[HSE06] Ge3 Pd2 (P6_3/mmc, No. 194): volume = 17.5 Å³ per atom
[rVV10] C30H12O4 (P-1, No. 2), external pressure of 8 GPa: volume = 7.7 Å³ per atom [experiment: C30H12O4 (P-1) at ambient pressure: volume 9.88 Å³/atom (298 K, diffraction)]
[EAM (force field)] Al4 Ni2 Pt1 W1 (R3m, No. 160): volume = 15.0 Å³ per atom
[r²SCAN] Tl2NaSbO4 (I-4) (remark: doubtful: it relaxed to a cell whose proportions differ from the given one's by over 8%): volume = 19.5 Å³ per atom